Within HISS, the MgZnO2(100) surface [P-4m2] (14.6 Å film) is found to have a calculated smallest direct gap of 4.374 eV. When MgZnO2 (alloy, P63mc) is measured, the band gap is 4.5 eV (film). indium tungstate [Pbcn] was studied in DFT (PBEsol), where its calculated smallest direct gap equals 4.484 eV. A film with its surfaces parallel to the (100) planes of CuAsSe2 (about 8 Å thick (on the ordered crystal's own axes)) was studied in HSE06 hybrid DFT, where its calculated smallest direct gap equals 1.191 eV. Sr2ZnNBi [P21/m] was studied in SCAN+rVV10, where its calculated smallest direct gap equals 0.211 eV. RbAuSe [Cmcm] was studied in HSE06 hybrid DFT, where its calculated smallest direct gap equals 2.866 eV. Within r2SCAN+rVV10, the ScBN2(001) surface [C2/m] (14.6 Å film) (remark: doubtful: the gap is so narrow that the bands may be crossed or inverted) is found to have a calculated smallest direct gap of 0.116 eV. the Cs2BaI4(100) surface [C2/m] (13.4 Å film) was studied in HSE12, where its calculated smallest direct gap equals 4.976 eV. the BaTeSe2(001) surface [C2/c] (14.4 Å film) was studied in HSE06 hybrid DFT, where its calculated smallest direct gap equals 1.256 eV. Ga2PAs [R-3m] was studied in HSE06 hybrid DFT, where its calculated smallest direct gap equals 1.734 eV. Measurements on GaP0.5As0.5 (alloy, F-43m) find a smallest direct gap of 2.04 eV (polycrystal, 1e+17 carriers per cm³, 300 K, electroreflectance). the calcium zirconate(10-11) surface [R-3] (9.2 Å film) was studied in LAK, where its calculated smallest direct gap equals 4.116 eV. the trizinc diantimonide(100) surface [P-1] (12.7 Å film) was studied in HSE06 hybrid DFT, where its calculated smallest direct gap equals 0.935 eV. Ti2RuNiSb2 [I-42d] was studied in TASK, where its calculated smallest direct gap equals 0.773 eV. Ba2GeO2Te2 [P21/m] was studied in HSE06 hybrid DFT, where its calculated smallest direct gap equals 1.522 eV. Within HSE06 hybrid DFT, the (010) surface of K2CaSn2S4 [C2/m] (8.1 Å film) is found to have a calculated smallest direct gap of 1.956 eV. Within HSE03, the wolframite-type indium niobate(010) surface (11.6 Å film) is found to have a calculated smallest direct gap of 4.648 eV. Within DFT-LDA, the KNa2P(100) surface [Pmmn] (14.7 Å film) (remark: doubtful: the gap is so narrow that the bands may be crossed or inverted) is found to have a calculated smallest direct gap of 0.321 eV. lanthanum dititanate [C2/m] was studied in HISS, where its calculated smallest direct gap equals 6.624 eV and its hole effective mass (harmonic mean over directions) equals 1.453 m₀. Measurements on La2Ti2O7 (P21) find an optical gap of 4.0 eV. the double perovskite Sr2InNbO6(010) surface [P21/c] (11.5 Å film) was studied in r2SCAN+D3(BJ)-ATM, where its calculated smallest direct gap equals 3.193 eV. K5CuSb2 [R-3m] was studied in HSE06 hybrid DFT, where its calculated smallest direct gap equals 1.676 eV. Within GW (G0W0@r2SCAN), the Ca2PbBr6(10-10) surface [P-31m] (6.3 Å film) is found to have a calculated smallest direct gap of 6.348 eV. Within HSE12, the Ag2HgGeSe3Te(010) surface [Cm] (12.6 Å film) is found to have a calculated smallest direct gap of 1.664 eV. A sheet of Ag2TeI6 [P-31m] (2 layers) was studied in MGGAC, where its calculated smallest direct gap equals 2.027 eV. Within HSE12, a 2D sheet of bismuth selenobromide [P63mc] (1 layer) is found to have a calculated smallest direct gap of 2.841 eV. Measurements on BiSeBr (Pnma) find a smallest direct gap of 1.54 eV (film, room-temperature photoluminescence peak). Within HSE06+D3, a 2D sheet of InGa2Te2Se [Cm] (1 layer) is found to have a calculated smallest direct gap of 2.134 eV. InGa5Se5S [Cm] was studied in rVV10, where its calculated smallest direct gap equals 0.300 eV. Within HSEsol, the barium oxide(10-10) surface [P63/mmc] (3.9 Å film) is found to have a calculated smallest direct gap of 2.933 eV. When bulk BaO (NaCl type, Fm-3m) is measured, the smallest direct gap is 3.98 eV (single crystal, 2 K, direct gap at X point). the KHBr2(11-20) surface [P63/mmc] (12.8 Å film) was studied in r2SCAN meta-GGA, where its calculated smallest direct gap equals 5.160 eV. Within HISS, Ba2ZnNAs [P21/m] is found to have a calculated smallest direct gap of 1.739 eV. the yttrium disulfide(010) surface [C2/m] (4.3 Å film) was studied in r2SCAN meta-GGA, where its calculated smallest direct gap equals 2.537 eV. Within HSE06+D3, a 2D sheet of Hf2Zr3Se10 [C2/m] (1 layer) is found to have a calculated smallest direct gap of 1.233 eV. the ScGa2N3(110) surface [Cmc21] (9.7 Å film) was studied in r2SCAN+D3(BJ)-ATM+SOC, where its calculated smallest direct gap equals 2.628 eV. Within HSEsol, HgP2 [P43212] is found to have a calculated smallest direct gap of 1.955 eV.